Simulation summary

Y3In2Al2GaN8 (Cm), -2.4% uniaxial strain along [100] by DFT (PBEsol) => lattice constant a 20.58 Å, lattice constant b 3.239 Å, lattice constant c 5.651 Å, density 6.483 g/cm³, mean distance to the nearest neighbour 2.179 Å, shortest distance from Al to its first shell of neighbours 2.073 Å
laitakarite (Bi4Se3) (R-3m) by PBE+D3(BJ) => lattice constant a 4.275 Å, lattice constant c 39.53 Å, density 8.540 g/cm³, mean distance to the nearest neighbour 2.960 Å, shortest distance from Se to its first shell of neighbours 2.899 Å, longest distance from Se to its first shell of neighbours 3.074 Å [experiment: a = 4.27, c = 39.97 Å (laitakarite type)]
marcasite-type OsP2 (Pnnm), -2% uniaxial strain along [100] by DFT (PBEsol) => lattice constant a 4.992 Å, lattice constant b 5.916 Å, lattice constant c 2.933 Å, density 9.669 g/cm³, mean distance to the nearest neighbour 2.260 Å, shortest distance from Os to its first shell of neighbours 2.336 Å [experiment: OsP2 (Pnnm): a = 5.084, b = 5.874, c = 2.904 Å (single crystal, 120 K, single-crystal X-ray diffraction, on the paper's own axes); unstrained OsP2 (Pnnm): density = 9.531 g/cm³ (300 K)]
Hf2ZrTiO8 (P2/m), +1% uniaxial strain along [001] by DFT (PBEsol) => lattice constant a 4.726 Å, lattice constant b 3.155 Å, lattice constant c 9.625 Å, density 7.221 g/cm³, mean distance to the nearest neighbour 2.029 Å, shortest distance from Hf to its first shell of neighbours 2.060 Å